Relaxed structures from a DFT study of 2H-MoTe2 (P63/mmc) with Br on 6.25% of the Te sites (1.6×10²¹ cm⁻³); bulk layered crystal, periodic array of neutral dopants, at the undoped r2SCAN+rVV10 lattice

They can include metastable forms, forms that only their symmetry keeps from distorting, and reference structures, such as a clean host or a free molecule. Many lattices were held, and may come from another functional.

A doped cell (1 Br, 8 Mo and 15 Te atoms, net moment 1 μB), relaxed in r2SCAN+rVV10 on the undoped crystal's lattice:
24
Lattice="3.5422 -6.1353 0 -3.5422 -6.1353 0 0 0 -14.1809" pbc="T T T"
Te 0.001 -8.178 -12.415
Te -1.769 -5.113 -12.415
Te 1.77 -5.113 -12.424
Te -0.003 -2.047 -12.413
Mo -0.003 -10.227 -10.625
Mo -1.772 -7.158 -10.616
Mo 1.77 -7.152 -10.618
Mo 0.005 -4.094 -10.618
Te 0.002 -8.185 -8.825
Te -1.774 -5.109 -8.825
Te 1.776 -5.11 -8.817
Te -0.004 -2.047 -8.826
Te -1.803 -7.176 -5.458
Te 1.764 -7.16 -5.322
Te -0.005 -4.096 -5.322
Br 0.032 -10.207 -5.194
Mo -0.115 -8.103 -3.56
Mo -1.762 -5.251 -3.56
Mo 1.793 -5.1 -3.564
Mo 0.066 -2.007 -3.554
Te 0.038 -10.204 -1.773
Te 1.758 -7.152 -1.793
Te -0.002 -4.104 -1.793
Te -1.776 -7.161 -1.672

A doped cell (Mo8Te15Br), relaxed in r2SCAN+rVV10 on the undoped crystal's lattice:
{"group": "P3m1", "cell": {"a": 7.084, "c": 14.181}, "sites": [["Br", "1a", 0, 0, 0.6316], ["Mo", "1a", 0, 0, 0.2509], ["Mo", "1c", "2/3", "1/3", 0.7492], ["Mo", "3d", 0.0004, 0.5002, 0.2514], ["Mo", "3d", 0.1691, 0.3383, 0.7485], ["Te", "1a", 0, 0, 0.8756], ["Te", "1c", "2/3", "1/3", 0.1247], ["Te", "1c", "2/3", "1/3", 0.3779], ["Te", "3d", 0.002, 0.501, 0.8756], ["Te", "3d", 0.1663, 0.3326, 0.3782], ["Te", "3d", 0.1668, 0.3337, 0.1244], ["Te", "3d", 0.5006, 0.0012, 0.6216]]}
